{"formula": "Sr2MnS4", "sg": "No. 139", "xc": "PET-OMat-S (machine-learned potential)", "volume [Å³ per atom]": 22.9}
{"formula": "InGaZnO4", "sg": "R3m", "case": "-1.5% biaxial strain in the (0001) plane", "xc": "GGA-PBE", "volume [Å³ per atom]": 11.9}
{"formula": "ordered ZrGe0.5Si0.5O4", "sg": "No. 82", "case": "uniaxially strained by -3% along [100]", "xc": "DFT-LDA", "volume [Å³ per atom]": 9.8}
{"formula": "ordered GaP0.6As0.4", "sg": "No. 160", "xc": "GGA-PBEsol", "volume [Å³ per atom]": 21.1}
{"formula": "BiSbTe3", "sg": "R3m", "case": "-0.75% uniaxial strain along [1-100]", "xc": "PBE+D3(BJ)", "volume [Å³ per atom]": 32.4}
{"formula": "Ba2NbTiO6", "sg": "No. 123", "xc": "PET-OMat-S (machine-learned potential)", "volume [Å³ per atom]": 13.8}
{"formula": "ordered Ge0.5Si2.5N4", "sg": "No. 6", "case": "(100) plane strained biaxially by -3.6%", "xc": "GGA-PBEsol", "volume [Å³ per atom]": 10.3}
{"formula": "BaPdF4", "sg": "No. 140", "case": "(110) plane strained biaxially by -2.25%", "xc": "PET-OMat-S (machine-learned potential)", "volume [Å³ per atom]": 17.7}
{"formula": "Ga2PN", "sg": "P-4m2", "case": "at 2 GPa", "xc": "GGA-PBE", "volume [Å³ per atom]": 15.7}
{"formula": "ordered Zr0.4Ti0.6N", "sg": "No. 12", "case": "(001) plane strained biaxially by -0.75%", "xc": "DFT-LDA", "volume [Å³ per atom]": 10.0}
{"formula": "β-MoB", "sg": "No. 63", "xc": "vdW-DF-C09", "volume [Å³ per atom]": 10.3, "observed": "MoB (I41/amd): volume = 10.23 Å³/atom (diffraction)"}
{"formula": "312 MAX phase Ti3C2Ge", "xc": "AM05", "volume [Å³ per atom]": 12.0}
{"formula": "S", "sg": "No. 152", "xc": "PBE+D3(BJ)", "volume [Å³ per atom]": 23.8, "observed": "S (Fddd): volume = 25.52 Å³/atom (diffraction)"}
{"formula": "Pb2SSe", "sg": "R-3m", "xc": "r²SCAN", "volume [Å³ per atom]": 28.0}
{"formula": "ordered Ta0.5Nb0.5Cr2", "sg": "No. 216", "case": "(001) plane strained biaxially by -1%", "xc": "SevenNet-l3i5 (machine-learned potential)", "volume [Å³ per atom]": 13.9}
{"formula": "HfSnSi4Ge6", "sg": "No. 21", "xc": "DFT-LDA", "volume [Å³ per atom]": 23.1}
{"formula": "Au2CoAl", "sg": "No. 156", "case": "at a pressure of 2.5 GPa", "xc": "PET-OMat-S (machine-learned potential)", "volume [Å³ per atom]": 15.2}
{"formula": "Hf3NiSi4", "sg": "Pm", "xc": "PET-OMat-S (machine-learned potential)", "volume [Å³ per atom]": 16.2}
{"formula": "Mg6LuHf", "sg": "No. 187", "xc": "GGA-PBE", "volume [Å³ per atom]": 23.3}
{"formula": "FeAu4", "sg": "R-3m", "xc": "GGA-PBE", "volume [Å³ per atom]": 17.0}
{"formula": "Ag2PdSn", "sg": "No. 6", "case": "uniaxially strained by -1% along [001]", "xc": "GGA-PBE", "volume [Å³ per atom]": 18.5}
{"formula": "NbZrN2", "sg": "P4/mmm", "xc": "r²SCAN", "volume [Å³ per atom]": 11.4}
{"formula": "Co2AgAu", "sg": "No. 187", "case": "uniaxially strained by +0.75% along [1-100]", "xc": "GGA-PBEsol", "volume [Å³ per atom]": 14.0}
{"formula": "ordered Ta0.25Nb0.75Si0.75Ge0.25", "sg": "No. 6", "case": "uniaxially strained by +2.4% along [001]", "xc": "GGA-PBEsol", "volume [Å³ per atom]": 16.0}
{"formula": "antiperovskite Sr3SnO", "xc": "optB88-vdW", "volume [Å³ per atom]": 27.2}
{"formula": "AlB5P6", "sg": "Amm2", "case": "at 4 GPa", "xc": "GFN1-xTB (tight binding)", "volume [Å³ per atom]": 15.4}
{"formula": "rock-salt AgCl", "sg": "No. 225", "case": "starting from the P21/m structure", "xc": "GGA-PBE", "volume [Å³ per atom]": 22.4, "observed": "volume = 21.33 Å³/atom (diffraction)"}
{"formula": "BiTe", "sg": "P63/mmc", "xc": "GFN1-xTB (tight binding)", "volume [Å³ per atom]": 38.7, "observed": "BiTe (P-3m1): volume = 33.94 Å³/atom (diffraction)"}
{"formula": "ordered In1.5Al0.5O3", "sg": "No. 146", "case": "(0001) plane strained biaxially by -0.8%", "xc": "PET-OMat-S (machine-learned potential)", "volume [Å³ per atom]": 11.9}
{"formula": "Mo2CoS4", "sg": "C2/m", "case": "-1.5% biaxial strain in the (010) plane", "xc": "GFN1-xTB (tight binding)", "volume [Å³ per atom]": 15.7, "observed": "unstrained Mo2CoS4 (C2/m): volume = 15.82 Å³/atom (diffraction)"}
{"formula": "ScHS2", "sg": "No. 36", "case": "(010) plane strained biaxially by +0.5%", "xc": "PET-OMat-S+D3(BJ) (machine-learned potential)", "volume [Å³ per atom]": 19.1}
{"formula": "PbHfO3", "sg": "No. 99", "xc": "r²SCAN", "volume [Å³ per atom]": 14.1, "observed": "PbHfO3 (Pbam): volume = 14.12 Å³/atom (diffraction)"}